Calculated properties

## CrAsS4 (C2/m)
rev-vdW-DF2 results
density of states within about 0.2 eV of the Fermi level: 0.498 states/eV per atom
spin polarisation near the Fermi level: 53.52 %
largest spin moment on one atom: 2.431 μB

## trigonal ordered CdSe0.625Te0.375 (P3m1)
LDA results
theoretical band gap: 0.00 eV

## hexagonal CaRhP (P6_3/mmc)
HSE06 results
theoretical band gap: 0.00 eV

## wurtzite GaP (P6_3mc)
BLYP results
volume: 21.9 Å³ per atom
experimental value: GaP (F-43m): volume = 20.24 Å³/atom (diffraction)

## tetragonal Ti2NbIn (P4/mmm)
optB88-vdW results
density of states within about 0.2 eV of the Fermi level: 1.031 states/eV per atom
mean Fermi velocity: 3.155 10⁵ m/s

## tetragonal CO2 (P4_2/mnm), pressure: 2 GPa
PBEsol+D3 results
volume: 12.1 Å³ per atom
experimental value: CO2 (Pa-3) at ambient pressure: volume = 14.82 Å³/atom (150 K, diffraction)

## monoclinic PtS6F2 (C2/m), lattice parameters set to NiS6F2 values
DD-r2SCANH+SOC results
theoretical smallest direct gap: 3.095 eV

## KNaZn2P2 (P4mm)
PET-MAD-S 1.6 (machine-learned potential) results
volume: 21.0 Å³ per atom

## orthorhombic Zn4SSeTe2 (Pmm2)
vdW-DF-C09 results
volume: 20.5 Å³ per atom

## Li4BaSb2 (R-3m)
SCAN+rVV10 results
hole mass (harmonic mean over directions): 0.352 m_e

## trigonal Cd2Hg3Zn3Se8 (P3m1), lattice parameters set to Cd2Hg3Zn3S8 values
optPBE-vdW results
theoretical band gap: 0.00 eV

## rhombohedral La2ZnPtO6 (R-3)
PBEsol results
bulk modulus: 169 GPa

## Pd2NiIn4 (R-3m), on the lattice of Pd2NiSn4
PBEsol results
density of states within about 0.2 eV of the Fermi level: 0.515 states/eV per atom

## B1 GaN, ε_[001] = -1%, uniaxial
GFN1-xTB (tight binding) results
volume: 10.9 Å³ per atom
experimental value: unstrained GaN (P63mc): volume = 11.52 Å³/atom (diffraction)

## rhombohedral Ti2GeN (R-3m)
PET-OMAD-S (machine-learned potential) results
remark: without LO-TO splitting
highest zone-center phonon frequency: 602 cm⁻¹

## rhombohedral Hf2TiN2 (R-3m)
PET-OMAD-S (machine-learned potential) results
lowest optical phonon at the zone centre (negative if imaginary): 92.24 cm⁻¹

## rhombohedral InGaZnO4 (R3m), pressure: 10 GPa
PBEsol results
lowest optical phonon at the zone centre (negative if imaginary): 83.61 cm⁻¹
mean lattice thermal conductivity at 300 K: 24.14 W/(m K)
lattice thermal conductivity across the c axis at 300 K: 28.25 W/(m K)
lattice thermal conductivity along the c axis at 300 K: 15.90 W/(m K)
mean lattice thermal conductivity at 300 K with a single isotope of each element: 24.79 W/(m K)

## orthorhombic W5Pt (Cmmm)
HISS results
volume: 15.6 Å³ per atom

## cubic ScCo2Hf (Fm-3m)
PBEsol results
net magnetic moment: 0.25 μB per atom

## tetragonal Sr2CaAlN3 (P4/mmm)
SevenNet-l3i5 (machine-learned potential) results
volume: 18.6 Å³ per atom

## hexagonal RbBrF2 (P6_3/mmc)
PBEsol results
elastic constant C44: -0.92 GPa

## trigonal Ir2Ga3 (P-3m1)
LAK results
remark: doubtful: it includes the strain energy of another functional's geometry
formation energy: -0.46 eV per atom

## tetragonal MgHfN2 (I4_1/amd)
PET-OMAD-S (machine-learned potential) results
remark: without LO-TO splitting
highest zone-center phonon frequency: 557 cm⁻¹

## tetragonal Mg2CuAlSe4 (I-42m)
r2SCAN results
formation energy: -1.10 eV per atom

## orthorhombic BeZn2S2Te (Imm2)
PET-MAD-S 1.6 (machine-learned potential) results
mean lattice thermal conductivity at 300 K: 18.11 W/(m K)
mean lattice thermal conductivity at 300 K with a single isotope of each element: 19.21 W/(m K)

## rhombohedral CsNbO3 (R3m)
HSE06 results
theoretical band gap: 4.83 eV

## moncheite (PtTe2)
vdW-DF3-opt2 results
density of states within about 0.2 eV of the Fermi level: 0.425 states/eV per atom
mean Fermi velocity: 5.549 10⁵ m/s

## monoclinic In2Ga2SSe3 (Pm), -1% equibiaxial strain in (001)
rVV10 results
energy relative to the unstrained cell: 1.448 meV/atom
mean in-plane stress, positive in tension: -0.865 GPa

## hexagonal Mo3As2P (P-62c)
PET-OMat-S (machine-learned potential) results
bulk modulus: 191 GPa

## rhombohedral Ga3VO7 (R3m)
HSE06 results
theoretical band gap: 5.00 eV

## half-Heusler NbIrGe (F-43m)
PET-MAD-S 1.6 (machine-learned potential) results
longitudinal speed of sound in a polycrystal: 4.991 km/s
transverse speed of sound in a polycrystal: 2.682 km/s
elastic Debye temperature: 339.4 K

## monoclinic CdZn3Se2STe (Cm)
vdW-DF3-opt1 results
hole mass (harmonic mean over directions): 0.216 m_e